TiMoRu2 [P4/mmm], +3% uniaxial strain along [001]
functional: r2SCAN meta-GGA
density of states within about 0.2 eV of the Fermi level: 0.709 states/eV per atom
mean Fermi velocity: 4.781 10⁵ m/s

B2 TiRu
functional: TPSS
density of states within about 0.2 eV of the Fermi level: 0.246 states/eV per atom
mean Fermi velocity: 7.160 10⁵ m/s

Na2PdC2 [P-3m1]
functional: DFT (PBEsol)
elastic constant C33: 379.7 GPa
elastic constant C44: 9.26 GPa
Poisson's ratio (Hill average): 0.306
longitudinal speed of sound in a polycrystal: 4.876 km/s
transverse speed of sound in a polycrystal: 2.577 km/s
elastic Debye temperature: 327.8 K

LaMg2Ge2 [P-3m1]
functional: PET-OMat-S (machine-learned potential)
bulk modulus: 51 GPa

WMo2 [P-3m1]
functional: DFT (PBEsol)
density of states within about 0.2 eV of the Fermi level: 0.810 states/eV per atom

Al2PAs [P-4m2], +2% uniaxial strain along [110]
functional: MACE-MPA-0 (machine-learned potential)
energy relative to the unstrained cell: 1.954 meV/atom
uniaxial stress, positive in tension: 1.456 GPa

Mg1 Se1 Te4 Zn4 [Imm2], [001] axis strained uniaxially by +1.2%
functional: DFT (PBE)
volume: 29.3 Å³ per atom

antimony telluride (Sb2Te3) [R-3m]
functional: SevenNet-0+D3(BJ) (machine-learned potential)
volume: 31.3 Å³ per atom
experiment: volume 31.24 Å³/atom (diffraction)

In4 Ni3 Pt1 [R3]
functional: LDA (VWN)
density of states within about 0.2 eV of the Fermi level: 0.418 states/eV per atom

Cu7 Zn1 [P2/m], +1.6% equibiaxial strain in (001)
functional: PW91
density of states at the Fermi level: 0.286 states/eV per atom

Ge1 O2 Zn1 [P3m1]
functional: revPBE
volume: 15.4 Å³ per atom

strontium titanate (SrTiO3) [Amm2]
functional: r2SCAN meta-GGA
computed band gap: 2.35 eV
experiment: SrTiO3 (perovskite): band gap 3.2 eV (n-type anode, band-gap light photon energy)

Mg2PbGeO4 [Cm]
functional: rev-vdW-DF2
volume: 12.9 Å³ per atom

SnPt2S6, sheet
functional: r2SCAN meta-GGA
energy of formation: -0.48 eV per atom

Co4NiSi10 [Immm]
functional: DFT (PBE)
volume: 12.9 Å³ per atom

Pt1 S7 Se1 Sn3 [R3m], [0001] axis strained uniaxially by -0.5%
functional: PW91
remark: doubtful
mean electron mass: 0.53 electron masses

FeNiB [Fmmm], +3% uniaxial strain along [001]
functional: LDA (VWN)
density of states within about 0.2 eV of the Fermi level: 0.889 states/eV per atom
spin polarisation near the Fermi level: -8.99 %
largest spin moment on one atom: 1.293 μB

lutetium scandate (LuScO3) [I4/mcm]
functional: MACE-MPA-0 (machine-learned potential)
volume: 12.3 Å³ per atom

Mo1 O6 W1 [P4cc]
functional: DFT (PBEsol)
remark: doubtful
mean electron mass: 0.25 electron masses

cubic barium zirconate [Pm-3m], initial symmetry R3m
functional: r2SCAN meta-GGA
remark: doubtful: it includes the strain energy of another functional's geometry
energy of formation: -3.60 eV per atom
experiment: formation enthalpy -1780 kJ/mol (298 K, Barin's thermochemical tables)

Fe1 Mg1 O2 [R-3m], [1-100] axis strained uniaxially by +3%
functional: DFT-LDA
density of states within about 0.2 eV of the Fermi level: 0.458 states/eV per atom
mean Fermi velocity: 1.961 10⁵ m/s
spin polarisation near the Fermi level: -100 %
largest spin moment on one atom: 3.517 μB

Al1 In3 N4 [C2/m], [001] axis strained uniaxially by +1%
functional: PET-OMAD-S (machine-learned potential)
energy relative to the unstrained cell: 0.677 meV/atom
uniaxial stress, positive in tension: 1.825 GPa

Co1 Mn1 Si1 [Pnma]
functional: MACE-MPA-0 (machine-learned potential)
energy of formation: -0.48 eV per atom

Bi1 Ga1 Mn1 Te4, two-dimensional structure, using the MnBiInTe4 cell parameters
functional: RPBE
computed band gap: 0.00 eV